First-principles data

r2SCAN meta-GGA predicts that GaY₂BP₄ [Pm] has a ΔEf of -0.75 eV/atom. r²SCAN50 gives rock-salt zinc oxide (-1% uniaxial strain along [001]) a calculated smallest direct gap of 7.871 eV, a strain energy Es of 0.574 meV atom⁻¹ and a uniaxial stress (tension positive) of -1.986 GPa. Measurements on unstrained ZnO (wurtzite, P63mc) find a band gap of 3.2 eV. r2SCAN meta-GGA predicts that Nb2MoZn [P4/mmm] (-2.25% uniaxial strain along [110], other dimensions held) has a mean nearest-neighbour distance of 2.728 Å, a shortest Mo nearest-neighbour distance of 2.724 Å and a longest center-to-vertex distance in the Mo coordination polyhedron of 3.245 Å. PET-MAD-S 1.6 (machine-learned potential) predicts that TiCu₂Al₃ [Pm] has an atomic volume of 14.2 Å³ per atom. BLYP gives fluorite-type barium fluoride (started as fluorite) an atomic volume of 20.9 Å³ per atom. In the lab, it shows a volume of 19.86 Å³/atom (diffraction). DFT (PBEsol) gives Heusler ScNi₂Sn [Fm-3m] a λep of 0.498 and an electron mean free path at 300 K of 3.398 nm. MS0 gives CoPdNi2N [P4/mmm] (remark: not the ground state) a net magnetization of 0.18 μB per atom. vdW-DF3-opt2 predicts that BaCaZnBi2 [Cmc21] (+0.5% biaxial strain in the (001) plane) has a strain energy Es of 0.199 meV atom⁻¹ and a mean in-plane stress (negative in compression) of 0.437 GPa. AM05 predicts that SrTiF₅ [C2/c] has a calculated band-gap energy of 0.00 eV. r²SCAN+D3(BJ) gives Bi4Sb2Se3 [P-3m1] (remark: without LO-TO splitting) an ω_max(Γ) of 158 1/cm. AM05 predicts that YZn₂Ge [P4/mmm] has an atomic volume of 18.1 Å³ per atom. DFT (PBEsol) gives Ni3Al2Sn [P-3m1] (remark: without LO-TO splitting) an ω_max(Γ) of 304 1/cm. r²SCANh gives CdHgMg₄S₆ [P3m1] a calculated band-gap energy of 2.15 eV. MACE-MPA-0 (machine-learned potential) predicts that orthorhombic ruthenium diboride (+0.5% biaxial strain in the (100) plane) has an atomic volume of 8.9 Å³ per atom. When unstrained RuB2 (Pmmn) is measured, the volume is 8.97 Å³/atom (diffraction). r²SCAN+D3(BJ) gives delta-Sb₂Te (+1% biaxial strain in the (0001) plane) an atomic volume of 31.9 Å³ per atom. AM05 gives Y2Pt3PdZn2 [P3m1] an atomic volume of 18.1 Å³ per atom.